TaPd2In (P4/mmm) was studied in r²SCAN, where its volume per atom equals 16.8 Å3/atom.

Within SevenNet-0 (machine-learned potential), In3AlSb2Te6 (C2/m, no. 12) is found to have a volume per atom of 32.4 Å3/atom.

Within PET-OMAD-S (machine-learned potential), Al2B4N5P (R3) is found to have a volume per atom of 8.8 Å3/atom.

Within HSE, HfTiWCu (Imm2) is found to have a volume per atom of 16.4 Å3/atom.

Cu2SiS3 (Imm2) (-1.5% biaxial strain in the (010) plane) was studied in GGA-PBEsol, where its volume per atom equals 16.8 Å3/atom.

Within SCAN, TiAl3 (Pmmm, no. 47) is found to have a volume per atom of 16.1 Å3/atom.

Within r2SCAN-L, fluorite-type CoSi2 (Fm-3m) (-3% uniaxial strain along [111]) is found to have a volume per atom of 12.4 Å3/atom. As measured, unstrained CoSi2 (Fm-3m) has a volume of 12.87 Å³/atom (diffraction).

KInS2 (I-4m2, no. 119) was studied in r²SCAN, where its volume per atom equals 26.1 Å3/atom. Measurements on KInS2 (C2/c) find a volume of 27.91 Å³/atom (diffraction).

Within GGA-PBEsol, ScAuGe (F-43m, no. 216) is found to have a volume per atom of 19.8 Å3/atom. Measurements on ScAuGe (P63mc) find a volume of 18.34 Å³/atom (diffraction).

Ru5Pt3 (Amm2) was studied in MACE-MPA-0 (machine-learned potential), where its volume per atom equals 14.3 Å3/atom.

Au2InPdSb2 (R3m) was studied in PET-OMat-S (machine-learned potential), where its volume per atom equals 23.8 Å3/atom.

Within r²SCAN, Mg3Ru2Ag (P4/mmm, no. 123) is found to have a volume per atom of 16.3 Å3/atom.

Within HISS, Zr5Ru (Cmmm, no. 65) is found to have a volume per atom of 21.4 Å3/atom.

Within rMS-RPBEl, ZrRuFeSn (F-43m, no. 216) (+2.4% [110] uniaxial strain) is found to have a volume per atom of 16.1 Å3/atom.

Within AM05, Ti4Zn (I4/mmm, no. 139) (-1.2% isotropic strain within the (100) plane) is found to have a volume per atom of 15.8 Å3/atom.

RbIrS2 (R-3m, no. 166) was studied in GGA-PBEsol, where its volume per atom equals 24.5 Å3/atom.

Ni4Se3O (I-42m, no. 121) was studied in HISS, where its volume per atom equals 15.9 Å3/atom.

Sn2Ge2RuP4 (P1, no. 1) was studied in HSE12s, where its volume per atom equals 19.8 Å3/atom.

Within HSE03, TaNb3AsP3 (Cm, no. 8) is found to have a volume per atom of 16.1 Å3/atom.

Hf2Si2SeS (P4mm, no. 99) was studied in r2SCAN+SOC, where its volume per atom equals 17.4 Å3/atom.

Within HSE, BSi2As (I-42d, no. 122) is found to have a volume per atom of 16.2 Å3/atom.

Within rev-vdW-DF2, SrHgSn (P63mc) (+2% uniaxial strain along [0001]) is found to have a volume per atom of 30.4 Å3/atom.

TaWTi2C4 (Pmm2, no. 25) was studied in r2SCAN-L, where its volume per atom equals 11.0 Å3/atom.

MoPt2Ag (P4/mmm, no. 123) was studied in EAM (force field), where its volume per atom equals 15.7 Å3/atom.

InAl4P3As2 (R3m) (at 3 GPa) was studied in GGA-PBEsol, where its volume per atom equals 21.5 Å3/atom.

Within r²SCAN, MgCdHg2Se4 (Cm) is found to have a volume per atom of 28.5 Å3/atom.

Within N12, CaZnAsH (R-3m, no. 166) is found to have a volume per atom of 17.2 Å3/atom.

Within r²SCAN, Ta4W4CuRu (Cmmm, no. 65) is found to have a volume per atom of 16.2 Å3/atom.

Within HSE, Zr3TaC (Pm-3m, no. 221) is found to have a volume per atom of 18.7 Å3/atom.

Ti2SiSb3 (P-4m2) was studied in SevenNet-l3i5 (machine-learned potential), where its volume per atom equals 19.9 Å3/atom.

PbSi4C5 (I-4m2, no. 119) was studied in GGA-PBEsol, where its volume per atom equals 11.6 Å3/atom.

Within GFN1-xTB (tight binding), In4P3Bi (P-43m, no. 215) is found to have a volume per atom of 30.0 Å3/atom.